Crystal & Symmetry & Case & Theory & Remark & Conduction band minimum below the vacuum level [eV] & experimental value \\
\hline
gallium(III) arsenide & - & (110) facet, thickness t = 10.0 Å & MS2 & - & 4.26 & electron affinity 4.07 eV (single crystal, (110) face, photoelectric threshold minus gap) \\
ordered In$_{0.6}$Al$_{0.4}$P$_{0.8}$Sb$_{0.2}$ & No. 8 & (010) facet, thickness t = 4.1 Å & SCAN & - & 3.81 & - \\
1T-hafnium diselenide & No. 164 & 2D sheet, 3 monolayers & PBE+D3(BJ) & - & 5.06 & - \\
rhombohedral perovskite BiAlO$_{3}$ & - & (11$\bar{2}$0) facet, thickness t = 8.1 Å & HSE06@PBE & - & 2.21 & - \\
ordered Ga$_{0.8}$Al$_{0.2}$P & No. 44 & (100) facet, thickness t = 3.9 Å & PBEsol & - & 3.77 & - \\
orthorhombic tin(II) sulfide & No. 62 & 2D sheet, 1-layer slab & LDA & - & 3.51 & SnS (Pnma): electron affinity 3.65 eV (single crystal, 300 K, XPS and IPES) \\
In$_{3}$PAs$_{2}$ & No. 44 & (010) facet, thickness t = 19.0 Å & r2SCAN & - & 4.11 & - \\
BiSbTe$_{3}$ & No. 8 & 2D sheet, 2 monolayers & PBE+D3(BJ) & - & 4.36 & - \\
HfO2 & Pca21 & (100) surface, 7.9 Å film & LDA & - & 3.40 & HfO2 (phase not stated): electron affinity 2.7 eV \\
stishovite (silicon dioxide) & - & (100) facet, thickness t = 10.5 Å & PBEsol+D3(BJ) & - & 3.90 & SiO2 (phase not stated): electron affinity 0.9 eV \\
BYNO & No. 225 & (110) facet, thickness t = 11.9 Å & PBEsol & - & 2.68 & - \\
1T-SnSSe & - & 2D sheet, 3 monolayers & PBE+D3(BJ) & doubtful & 5.01 & - \\
InScSe$_{3}$ & No. 194 & (11$\bar{2}$0) facet, thickness t = 6.5 Å & PBEsol & - & 4.44 & - \\
MgSiO3 & R3c & (11-20) surface, 4.8 Å film & PBEsol+D3(BJ) & - & 2.83 & - \\
B2 potassium chloride & No. 221 & (110) facet, thickness t = 16.3 Å & r2SCAN & - & 0.80 & KCl (Fm-3m): electron affinity 0.38 eV (single crystal, additively coloured crystal with K colloids, 300-450 C, assuming metal work function 2.2 eV, electronic conductivity temperature dependence) \\
rhombohedral germanium monoselenide & - & (11$\bar{2}$0) facet, thickness t = 3.9 Å & PBEsol & - & 4.03 & GeSe (Pnma): electron affinity 4.27 eV (ionisation energy less the band gap) \\
CdSiAs2 & - & (11-20) film, about 8 Å thick (on the ordered crystal's own axes), with Bi for the outermost As & PBE & - & 4.15 & - \\
ordered TiSe$_{1.5}$S$_{0.5}$ & - & 2D sheet & r2SCAN & - & 5.70 & - \\
ordered PdTe$_{0.5}$Se$_{1.5}$ & No. 4 & 2D sheet, 2 monolayers & optB88-vdW & doubtful & 4.35 & - \\
ordered In$_{0.4}$Ga$_{0.2}$Al$_{0.4}$As & No. 8 & (010) facet, thickness t = 8.3 Å & PBEsol & - & 4.06 & - \\
CaZn$_{2}$As$_{2}$ & No. 164 & (10$\bar{1}$1) facet, thickness t = 12.9 Å & PBE & - & 3.87 & - \\
KAg$_{2}$AsO$_{4}$ & No. 121 & (100) facet, thickness t = 5.9 Å & PBEsol & - & 4.42 & - \\
rhombohedral tungsten disulphide & - & 2D sheet, 2 monolayers & PBE+D3(BJ) & doubtful & 3.80 & - \\
ordered Ge$_{0.75}$Si$_{0.25}$ & No. 160 & (11$\bar{2}$0) facet, d$_{slab}$ = 8.0 Å, hydrogen termination & PBEsol & - & 3.26 & - \\